{"compound": "YReRu₂Si₂", "space_group": "Cmmm, no. 65", "system": "uniaxial [100] strain of -1%", "method": "SevenNet-0 (machine-learned potential)", "volume [Å³ per atom]": 16.4}
{"compound": "HfO₂", "space_group": "Pca2₁, no. 29", "experimental value": "HfO2 (P21/c): volume 11.53 Å³/atom (diffraction)", "method": "optB88-vdW", "volume [Å³ per atom]": 11.3}
{"compound": "ordered Hf₀.₅Zr₀.₅N", "space_group": "P6̄m2, no. 187", "method": "PET-OMat-S (machine-learned potential)", "volume [Å³ per atom]": 11.9}
{"compound": "In₂GeSiO₇", "space_group": "Cm, no. 8", "method": "MACE-MPA-0 (machine-learned potential)", "volume [Å³ per atom]": 12.9}
{"compound": "Sc3In2Al3N8", "space_group": "Cm", "system": "+2.25% biaxial strain in the (010) plane", "method": "PET-OMat-S (machine-learned potential)", "volume [Å³ per atom]": 11.1}
{"compound": "NbMoN2", "space_group": "P-3m1", "method": "WC", "volume [Å³ per atom]": 10.3}
{"compound": "Mg2SnSiO6", "space_group": "R3", "method": "PBE", "volume [Å³ per atom]": 10.3}
{"compound": "TiPBr", "space_group": "P6̄m2, no. 187", "system": "(0001)-plane biaxial strain: +1.5%", "method": "vdW-DF2", "volume [Å³ per atom]": 26.3}
{"compound": "Al₃AsBi₂", "space_group": "P3m1, no. 156", "method": "PET-OMat-S (machine-learned potential)", "volume [Å³ per atom]": 30.0}
{"compound": "WMoP₂As₂", "space_group": "Cm, no. 8", "system": "(100)-plane biaxial strain: +2%", "method": "PET-OMAD-S (machine-learned potential)", "volume [Å³ per atom]": 16.1}
{"compound": "Cu₂ZnSnS₄", "space_group": "I4̄2m, no. 121", "system": "(110)-plane biaxial strain: +0.75%", "experimental value": "unstrained Cu2ZnSnS4 (I-4): volume 20.02 Å³/atom (293 K, diffraction)", "method": "PET-OMat-S (machine-learned potential)", "volume [Å³ per atom]": 20.5}
{"compound": "Cs₂Pt₃S₂Se₂", "space_group": "Fmm2, no. 42", "system": "(001)-plane biaxial strain: -1%", "method": "PBE", "volume [Å³ per atom]": 30.2}
{"compound": "BiSbTe₃", "space_group": "P2₁/m, no. 11", "method": "LDA", "volume [Å³ per atom]": 32.4}
{"compound": "Cd₃Al₂Pb₃C₂", "space_group": "P6̄m2, no. 187", "system": "at a pressure of 3 GPa", "method": "r2SCAN", "volume [Å³ per atom]": 22.0}
{"compound": "NbMo", "space_group": "Pm3̄m, no. 221", "method": "PBE", "volume [Å³ per atom]": 16.9}
{"compound": "R8 Ge", "space_group": "R3̄, no. 148", "experimental value": "Ge (Fd-3m): volume 22.63 Å³/atom (298 K, diffraction)", "method": "Tersoff (force field)", "remark": "doubtful", "volume [Å³ per atom]": 21.0}
{"compound": "trigonal Se", "experimental value": "volume 27.26 Å³/atom (diffraction)", "method": "MACE-MPA-0+D3(BJ) (machine-learned potential)", "remark": "doubtful: it relaxed to a cell whose proportions differ from the given one's by over 8%", "volume [Å³ per atom]": 28.7}
{"compound": "Ga₂AlPAs₂", "space_group": "P3m1, no. 156", "system": "(112̄0)-plane biaxial strain: -0.75%", "method": "GFN1-xTB (tight binding)", "volume [Å³ per atom]": 22.6}
{"compound": "InNbS₄", "space_group": "R3̄m, no. 166", "method": "optB88-vdW", "volume [Å³ per atom]": 20.7}
{"compound": "Zn₂Cd₄SeTe₅", "space_group": "Pmm2, no. 25", "system": "(010)-plane biaxial strain: +0.8%", "method": "PBEsol", "volume [Å³ per atom]": 31.3}
{"compound": "Hf₅ZrN₆", "space_group": "P6̄m2, no. 187", "system": "at a pressure of 16 GPa", "method": "PBEsol", "volume [Å³ per atom]": 10.9}
{"compound": "Ti₃P₂S₃", "space_group": "P6̄2m, no. 189", "system": "(0001)-plane biaxial strain: -0.5%", "method": "PET-MAD-S 1.6 (machine-learned potential)", "volume [Å³ per atom]": 16.9}
{"compound": "TaW", "space_group": "Cmmm", "method": "WC", "volume [Å³ per atom]": 16.6}
{"compound": "ordered CdS₀.₅Te₀.₅", "space_group": "P3m1, no. 156", "system": "(0001)-plane biaxial strain: +2%", "method": "r2SCAN", "volume [Å³ per atom]": 30.8}
{"compound": "TlGaBiI", "space_group": "P6₃mc, no. 186", "method": "PBE", "volume [Å³ per atom]": 39.3}
{"compound": "AgCu₅Sn₂", "space_group": "Pm, no. 6", "system": "(100)-plane biaxial strain: +3%", "method": "PBEsol", "volume [Å³ per atom]": 15.0}
{"compound": "LaYAl₂O₆", "space_group": "R32, no. 155", "method": "PET-MAD-S 1.6 (machine-learned potential)", "volume [Å³ per atom]": 10.5}
{"compound": "TaC", "space_group": "F-43m", "experimental value": "TaC (Fm-3m): volume 11.04 Å³/atom (diffraction)", "method": "PBEsol", "volume [Å³ per atom]": 13.8}
{"compound": "ordered Cd₀.₅Zn₀.₅O", "space_group": "P3m1, no. 156", "system": "(0001)-plane biaxial strain: -1.5%", "method": "SCAN", "volume [Å³ per atom]": 13.7}
{"compound": "Mg₂AsO₅", "space_group": "Pnnm, no. 58", "system": "uniaxial [010] strain of -1%", "method": "PBEsol", "volume [Å³ per atom]": 13.2}
{"compound": "CaSnO3", "space_group": "R-3", "system": "+0.5% uniaxial strain along [0001]", "experimental value": "unstrained CaSnO3 (R-3): volume 13.29 Å³/atom (diffraction)", "method": "PBEsol", "volume [Å³ per atom]": 13.4}
{"compound": "HfTaSi₂", "space_group": "P4/mmm, no. 123", "method": "PBEsol", "volume [Å³ per atom]": 17.5}